Al2SeS (P3m1), under biaxial strain of +0.8% in the (0001) plane / DFT-LDA / energy relative to the unstrained structure 0.933 meV atom⁻¹ / average of the two in-plane principal stresses (tension taken as positive) 0.994 GPa
GeSi11 (P-4m2), under biaxial strain of +2.4% in the (001) plane / DFT-LDA / energy relative to the unstrained structure 11.95 meV atom⁻¹ / average of the two in-plane principal stresses (tension taken as positive) 3.923 GPa
cubic WO3 / GGA-PBEsol / formation energy -2.19 eV/atom [measured: formation enthalpy = -843 kJ/mol (ReO3 type)]
cubic AlCs3F6 (Fm-3m), -1% uniaxial deformation along [110] / PET-MAD-S 1.6 (machine-learned potential) / cell volume per atom 19.8 Å³/atom [measured: unstrained AlCs3F6 (Fm-3m): volume = 20.26 Å³/atom (diffraction)]
AlIn3N4 (Pm), +2% strain along the [100] axis, no transverse cell relaxation / r2SCAN meta-GGA / calculated VBM–CBM gap 0.60 eV
rutile TiO2 (P4_2/mnm) / MACE-MPA-0 (machine-learned potential) / lowest optical-branch frequency at the BZ center (negative for an imaginary mode) -111.6 cm-1
Sn3SrBa2O9 (P4/mmm), under biaxial strain of -1.5% in the (001) plane / PET-MAD-S 1.6+D3(BJ) (machine-learned potential) / cell volume per atom 13.4 Å³/atom
SeS2 (C2), +1% biaxial strain in the (010) plane / PBE+D3(BJ) / energy relative to the unstrained structure 0.949 meV atom⁻¹ / average of the two in-plane principal stresses (tension taken as positive) 0.639 GPa
Zr3Si3N8 (R3) / GGA-PBEsol (remark: doubtful: it includes the strain energy of another functional's geometry) / formation energy -1.25 eV/atom
CuGaOTe (R3m), at 2 GPa / PBE+D4 (remark: doubtful) / average Fermi velocity 5.901 10⁵ m/s
4H-SiC (P63mc), -1.2% biaxial strain in the (0001) plane / EDIP (force field) / energy relative to the unstrained structure 4.851 meV atom⁻¹ / average of the two in-plane principal stresses (tension taken as positive) -6.329 GPa
AlGaO3 (R3m), -1% uniaxial deformation along [1-100] / PBE+D3(BJ) / energy relative to the unstrained structure 0.547 meV atom⁻¹ / uniaxial stress σ (positive in tension) -1.738 GPa
TiAl2SrO6 (P4/mmm) / r2SCAN meta-GGA / electron effective mass 0.98 m₀
BiBa2SbO6 (R-3), under biaxial strain of +1.6% in the (10-10) plane, other dimensions fixed / MACE-MPA-0 (machine-learned potential) / energy relative to the unstrained structure 6.617 meV atom⁻¹ / average of the two in-plane principal stresses (tension taken as positive) 3.938 GPa
Ga6In2Se5S3 (P3m1), under 0.5 GPa / PET-OMat-S+D3(BJ) (machine-learned potential) / cell volume per atom 24.1 Å³/atom
L12 Ir3Nb / GGA-PBEsol / DOS within ~0.2 eV of EF 0.386 states/eV per atom / average Fermi velocity 6.099 10⁵ m/s / G_Hill 223.8 GPa / Young's modulus (Voigt–Reuss–Hill average) 553.2 GPa / single-crystal elastic constant C11 574.1 GPa / single-crystal elastic constant C12 236.5 GPa